Simulation summary

vdW-DF-cx run on Co2 Cu1 Ga1 Te4 (I-42m) (remark: not the ground state; doubtful) finished: average volume per atom = 25 Å^3/atom
SevenNet-l3i5+D3(BJ) (machine-learned potential) run on C1 O2 (Pbcn) finished: average volume per atom = 14 Å^3/atom; vs measured: C1 O2 (Pa-3): volume 14.82 Å³/atom (150 K, diffraction)
HSE06 run on Ag1 Co1 Cu1 Sn1 (Pmmm) finished: lowest zone-center optical phonon frequency (negative if imaginary) = 73.85 cm⁻¹
r2SCAN run on cooperite (PtS), (001)-plane biaxial strain: -0.75% finished: average volume per atom = 19 Å^3/atom; vs measured: unstrained PtS (P42/mmc): volume 18.36 Å³/atom (diffraction)